{"compound": "RuMo₃Si₈", "space_group": "Cmmm, #65", "system": "+2% uniaxial strain along [010]", "method": "GGA-PBE", "density of states within about 0.4 eV of the Fermi level [states/eV per atom]": 0.367}
{"compound": "Ba6Ru2CoO12", "space_group": "Cm", "method": "PBE+U", "largest spin moment on one atom [μB]": 2.690}
{"compound": "In2SbBi", "space_group": "P4mm", "system": "at 6 GPa", "method": "PBE+D3(BJ)", "remark": "doubtful", "mean Fermi velocity [10⁵ m/s]": 7.478}
{"compound": "ScGe₂SbTe₅", "space_group": "P3m1, #156", "method": "PBE0", "computed band gap [eV]": 1.3}
{"compound": "HfSnS₄", "space_group": "Cmmm, #65", "method": "PET-MAD-S 1.6 (machine-learned potential)", "volume [Å³ per atom]": 23}
{"compound": "ordered LaCl₁.₅I₁.₅", "space_group": "Amm2, #38", "system": "+1.5% uniaxial strain along [100], other dimensions held", "method": "PBE+D3(BJ)", "lowest optical phonon at the zone centre (negative if imaginary) [cm⁻¹]": 46.72, "mean electronic relative permittivity": 5.007}
{"compound": "Ba₃SnTi₂O₉", "space_group": "P4/mmm, #123", "system": "at 4 GPa", "method": "GGA-PBE", "change in volume [%]": -2.443}
{"compound": "thortveitite-type indium pyrosilicate", "system": "+1.2% uniaxial strain along [100]", "method": "GGA-PBEsol", "energy relative to the unstrained cell [meV/atom]": 0.945, "uniaxial stress, positive in tension [GPa]": 2.250}
{"compound": "CoTi₂", "space_group": "P3̄m1, #164", "method": "GGA-PBE", "density of states within about 0.2 eV of the Fermi level [states/eV per atom]": 1.202, "mean Fermi velocity [10⁵ m/s]": 2.620}
{"compound": "α-gallium(III) phosphate", "space_group": "P3₁21, #152", "system": "+1.5% biaxial strain in the (0001) plane, other dimensions held", "method": "GGA-PBE", "energy relative to the unstrained cell [meV/atom]": 0.911, "mean in-plane stress, positive in tension [GPa]": 1.129}
{"compound": "ZrMo₂ReS₈", "space_group": "P3m1, #156", "system": "+2.4% biaxial strain in the (0001) plane", "method": "PBE+D3(BJ)", "strain normal to the (0001) plane [%]": -0.640}
{"compound": "ZrSnO₄", "system": "free-standing 2D crystal", "method": "GGA-PBE", "electron affinity [eV]": 5.3}
{"compound": "ordered Na₀.₅Li₀.₅Cl", "space_group": "P4/mmm, #123", "system": "-4.5% biaxial strain in the (001) plane, other dimensions held", "method": "PET-MAD-S 1.6 (machine-learned potential)", "energy relative to the unstrained cell [meV/atom]": 23.27, "mean in-plane stress, positive in tension [GPa]": -4.827}
{"compound": "10H-carborundum", "space_group": "P3m1, #156", "system": "at 10 GPa", "method": "r²SCAN", "change in volume [%]": -3.985}
{"compound": "Hf4Zn3", "space_group": "P6/mmm", "method": "PET-OMat-S (machine-learned potential)", "bulk modulus [GPa]": 102}
{"compound": "Nb₂SSe₂Te", "space_group": "P3m1, #156", "method": "r²SCAN+D3(BJ)", "density [g/cm³]": 6.161, "mean distance to the nearest neighbour [Å]": 2.588, "lattice constant a [Å]": 3.474, "lattice constant c [Å]": 12.98, "mean distance from the Nb site to its 6 nearest neighbours [Å]": 2.617}
{"compound": "GeMo₃C₃Sn", "space_group": "P3m1, #156", "method": "WC", "remark": "doubtful: it includes the strain energy of another functional's geometry", "formation energy [eV per atom]": 0.6}
{"compound": "magnesium metagermanate", "space_group": "Cm, #8", "system": "+1% uniaxial strain along [100]", "method": "rigid-ion Morse (force field)", "volume [Å³ per atom]": 11, "measured": "unstrained MgGeO3 (C2/c): volume 10.88 Å³/atom (293 K, diffraction)"}
{"compound": "SnGe2Se3", "space_group": "Cm", "system": "+4.5% shear strain between [001] and [010]", "method": "GGA-PBEsol", "energy relative to the unstrained cell [meV/atom]": 1.228, "shear stress [GPa]": 0.460}
{"compound": "NbTiS4", "space_group": "P-6m2", "method": "PBE+D3(BJ)", "volume [Å³ per atom]": 18}
{"compound": "B₂NAs", "space_group": "P6̄m2, #187", "method": "LDA", "volume [Å³ per atom]": 13}
{"compound": "PtCu2", "space_group": "P-3m1", "method": "r²SCAN", "formation energy [eV per atom]": -0.1}
{"compound": "rutile magnesium difluoride", "method": "PET-MAD-S 1.6+D3(BJ) (machine-learned potential)", "formation energy [eV per atom]": -3.9, "measured": "formation enthalpy -1124 kJ/mol (298 K, fluorine bomb calorimetry)"}
{"compound": "VTaO₄", "space_group": "P4̄m2, #115", "method": "GGA-PBEsol", "lowest optical phonon at the zone centre (negative if imaginary) [cm⁻¹]": -103.3}
{"compound": "MnTe", "space_group": "Fm-3m", "system": "at 3 GPa", "method": "GGA-PBE", "volume [Å³ per atom]": 23, "measured": "MnTe (P63/mmc) at ambient pressure: volume 25.08 Å³/atom (diffraction)"}
{"compound": "CaMnSnO₄", "space_group": "Imma, #74", "system": "+3% uniaxial strain along [100], other dimensions held", "method": "LDA", "largest spin moment on one atom [μB]": 4.383, "energy relative to the unstrained cell [meV/atom]": 8.298, "uniaxial stress, positive in tension [GPa]": 6.505}
{"compound": "WCuAl₁₀", "space_group": "R3̄, #148", "method": "r²SCAN", "volume [Å³ per atom]": 15}
{"compound": "cobalt metal", "space_group": "Fm3̄m, #225", "method": "GGA-PBEsol", "remark": "doubtful", "volume [Å³ per atom]": 10, "measured": "volume 11.13 Å³/atom (diffraction)"}
{"compound": "rutile TiO2", "space_group": "P42/mnm", "system": "-1.5% biaxial strain in the (100) plane", "method": "GFN1-xTB (tight binding)", "lowest optical phonon at the zone centre (negative if imaginary) [cm⁻¹]": -144.5}
{"compound": "Si3C2Ge", "space_group": "Cmc21", "system": "at 4 GPa", "method": "SCAN", "computed band gap [eV]": 0.0}
{"compound": "V₂Se₈I", "space_group": "I422, #97", "method": "PET-MAD-S 1.6 (machine-learned potential)", "volume [Å³ per atom]": 27}
{"compound": "Cd2BeS3", "space_group": "P3m1", "method": "HSE06@PBE", "computed band gap [eV]": 2.6}